As measured, SrB6 (Pm-3m) has a formation enthalpy of -50.4 kcal/mol, or -0.312 eV/atom (298 K). According to r²SCAN, strontium hexaboride [Pm3̄m] has a ΔHf of -0.53 eV/atom.
When Y3Ga5O12 (Ia-3d) is measured, the volume is 11.55 Å³/atom (diffraction). At the GGA-PBE level, Y3Ga5O12 [Ia-3d] shows an atomic volume of 11.9 Å³ per atom.
At the PBE+D3 level, 8H hexagonal perovskite LiBa₄Ta₃O₁₂ shows an ε∞ of 4.68.
At the revPBE level, PbFeO(BO₃) [Pnma] shows a ΔHf of -1.54 eV/atom.